Within PBEsol+D3(BJ)-ATM, InSn [P4/mmm] (pressure: 4 GPa) is found to have a DOS within ~0.2 eV of E$_F$ of 0.465 states/eV per atom and a Fermi-surface average of v$_F$ of 12.70 10⁵ m/s.
In experiments on MgLiVO4 (Cmcm) at ambient pressure, the volume is 10.80 Å³/atom (293 K, diffraction). MgLiVO$_4$ [Cmcm] (pressure: 5 GPa) was studied in GGA-PBEsol, where its atomic volume equals 10.2 Å³ per atom.